RbYS₂ (R3̄m, rhombohedral) by SevenNet-l3i5 (machine-learned potential) → mean atomic volume 28 Å3/atom; vs measured: volume 26.95 Å³/atom (302 K, diffraction)
ordered Si₀.₅Ge₀.₅ (P6₃/mmc, hexagonal) by PW91 → mean atomic volume 19 Å3/atom
Ru (Fm-3m) by DFT (PBEsol) → mean atomic volume 13 Å3/atom; vs measured: Ru (P63/mmc): volume 13.55 Å³/atom (diffraction)
MgAlPO₅ (P2₁/c, monoclinic), sheared by +3.38% between the [010] and [001] axes by hybrid DFT (HSE06) → calculated smallest direct gap 7.034 eV
SnCdSSe (R3m, rhombohedral), in the SnGeSSe lattice by DFT (PBEsol) (remark: doubtful: it relaxed to a cell whose proportions differ from the given one's by over 8%) → lowest q = 0 optical phonon frequency ν_opt (minus sign if imaginary) 74.83 cm^-1
NiCu₃ (I4/mmm, tetragonal) by EAM (force field) → lowest q = 0 optical phonon frequency ν_opt (minus sign if imaginary) 183.8 cm^-1
PtNi (R-3m) by revTPSS → density of states N(E) averaged over approximately E_F ± 0.2 eV 1.152 states/eV per atom, average band velocity magnitude at E_F 3.832 10⁵ m/s, spin polarization near E_F -61.79 %, maximum local spin moment 0.802 μB; vs measured: Ni0.5Pt0.5 (alloy, Fm-3m): ordered moment 0.28 μB (for Ni, magnetic diffuse neutron scattering)
CrTiCN (P4/mmm, tetragonal), under uniaxial strain of -3% in the [100] direction, other dimensions fixed by DFT (PBEsol) (remark: not the ground state) → density of states N(E) averaged over approximately E_F ± 0.2 eV 0.694 states/eV per atom, average band velocity magnitude at E_F 3.176 10⁵ m/s, spin polarization near E_F 48.28 %, maximum local spin moment 1.501 μB
Tl₅Bi₃ (I4/mcm, tetragonal) by DFT (PBEsol) → density of states N(E) averaged over approximately E_F ± 0.4 eV 0.506 states/eV per atom
TiSi₄C₅ (R3m, rhombohedral) by PET-MAD-S 1.6+D3(BJ) (machine-learned potential) → Hill-averaged shear modulus G_H 136.8 GPa, Young's modulus (Voigt–Reuss–Hill average) 334.5 GPa, single-crystal elastic constant C11 431.2 GPa, single-crystal elastic constant C12 109.0 GPa, single-crystal elastic constant C13 63.83 GPa, single-crystal elastic constant C33 474.9 GPa
CoNi₂Cu₃ (Cm, monoclinic) by PET-OMat-S (machine-learned potential) → formation energy 0.1 eV per atom
CsBiNb₂O₇ (P4/mmm, tetragonal) by DFT (PBEsol) → formation energy -2.3 eV per atom
Pt₅Pd₂NiSi₈ (Pm, monoclinic), +2.4% [010] uniaxial strain by DFT (PBE) → mean atomic volume 15 Å3/atom
Nb₂CN (P3̄m1, trigonal) by DFT (PBEsol) → mean atomic volume 11 Å3/atom
Ag₂TaNbO₆ (R3, rhombohedral) by MACE-MPA-0 (machine-learned potential) → formation energy -2.0 eV per atom
BiAsS₃, 2D form by DFT-LDA → valence band maximum below the vacuum level 6.4 eV